Calculated properties

Calculations on Fe$_{7}$Al in I4/mmm with DFT (r2SCAN) yield an E$_{form}$ of -0.10 eV/atom.

With DFT (r2SCAN), we obtain for a (001)-oriented surface of MgPt$_{2}$Si$_{2}$ in C2/m an E$_{vac}$ − E$_{F}$ of 3.17 eV.

Calculations on a (010)-oriented surface of PbZrO$_{4}$ in P2/c with DFT (r2SCAN) yield an ionization potential (IP) of 7.24 eV.

Calculations on TlInS2 in R-3m with AFQMC on cohesion (against r2SCAN) yield a cohesive energy correction ΔE$_{coh}$ from AFQMC of 0.16 eV/atom.

Experiment gives Co2HfAl (Fm-3m) a saturation moment per atom of 0.205 μB. Calculations on Co$_{2}$HfAl in Fm-3m with DFT (r2SCAN) yield a magnetic moment per atom of 0.00 μB per atom.

In the lab, SiO2 (amorphous) shows an ionisation energy of 9.4 eV. Calculations on a (20-1)-oriented surface of silicon dioxide (SiO$_{2}$) in C2/m with DFT (r2SCAN) yield an ionization potential (IP) of 6.05 eV.

Calculations on monoclinic silver monoxide with hybrid DFT (HSE06) yield a computed direct gap E$_{g}$^dir of 1.09 eV.

Calculations on Sr$_{4}$Mo$_{3}$O$_{10}$ in I4/mmm with r2SCAN+DMFT at 600 K, paramagnetic yield an instantaneous local moment (DFT+DMFT) of 1.804 Bohr magnetons, a long-time local moment from DMFT of 0.67 Bohr magnetons and an E$_{g}$ (DMFT, paramagnetic) of 0.0 eV.

With hybrid DFT (HSE06), we obtain for potassium metazirconate (K$_{2}$ZrO$_{3}$) in Pnma a computed direct gap E$_{g}$^dir of 5.29 eV.

With DFT (r2SCAN), we obtain for CuHgTe2 in I-42d a magnetic moment per atom of 0.00 μB per atom.

Calculations on YFe$_{4}$Ge$_{2}$ in Pnnm with PBEsol+DMFT at 600 K with a fixed double counting, paramagnetic yield an E$_{g}$ (DMFT, paramagnetic) of 0.0 eV, a m*/m$_{band}$ (DMFT) of 3.79, a coefficient of the T-linear electronic heat capacity per formula unit in DMFT of 150.5 mJ/(mol K²), a largest equal-time local moment ⟨m_z²⟩^(1/2) from dynamical mean-field theory (DMFT) of 2.31 Bohr magnetons and a largest screened local moment along one axis from paramagnetic DMFT of 1.72 Bohr magnetons.

Calculations on BiMgVO$_{5}$ in P2$_{1}$/c with r2SCAN+U yield a B$_{0}$ of 79 GPa.